Simulation summary

B1 zinc(II) selenide / DFT (PBEsol) / volume: 18.3 Å³ per atom [observed: ZnSe (F-43m): volume 22.76 Å³/atom (diffraction)]
GST-124 (R-3m, No. 166), uniaxial [1-100] strain of +2% / DFT-LDA / energy relative to the unstrained cell: 1.193 meV/atom / uniaxial stress, positive in tension: 0.628 GPa
CaPbTi2O5Te (Amm2) / SevenNet-l3i5 (machine-learned potential) (remark: without LO-TO splitting) / top optical phonon: 777 cm⁻¹
tin(II) sulfide, 2D sheet / PW91 / hole mass (harmonic mean over directions): 0.864 m_e
B4Sb3P (P-43m, No. 215) / MACE-MPA-0 (machine-learned potential) / energy of formation: 0.25 eV per atom
ScIn2GaN4 (P3m1), +2.4% biaxial strain in the (0001) plane, other dimensions held / HSE06 hybrid DFT / calculated band gap: 1.63 eV
AuAlCl4 (C2/m), at 1 GPa / PBE+D3(BJ) / lattice constant a: 11.32 Å / lattice constant b: 3.424 Å / lattice constant c: 6.940 Å / density: 4.638 g/cm³ / mean distance to the nearest neighbour: 2.387 Å / shortest distance from Al to its first shell of neighbours: 2.305 Å
germanium(IV) nitride (I-43d, No. 220) / DFT (PBE) / static permittivity: 12.2 [observed: Ge3N4 (phase not stated): static permittivity 6.5 (film)]
CoZnO2 (Cm, No. 8) / DFT (PBE) (remark: doubtful: it includes the strain energy of another functional's geometry) / energy of formation: -0.97 eV per atom
Al2PAs (R3m, No. 160), (0001) in-plane biaxial strain of +4.5% / DFT (PBEsol) / strain normal to the (0001) plane: -2.272 %
SnGe (P6_3/mmc, No. 194) / LDA+SOC (remark: doubtful: it includes the strain energy of another functional's geometry) / energy of formation: 0.15 eV per atom
SrPCl (I4mm, No. 107) / DFT (PBEsol) / lattice constant a: 4.181 Å / lattice constant c: 9.709 Å / density: 3.014 g/cm³ / mean distance to the nearest neighbour: 2.506 Å